DFT results

Q: What does PET-OMAD-S (machine-learned potential) give for Li2AuIn [F-43m, No. 216]?
A: The volume is 17 Å³/atom.
In experiments on it, the volume is 16.90 Å³/atom (diffraction).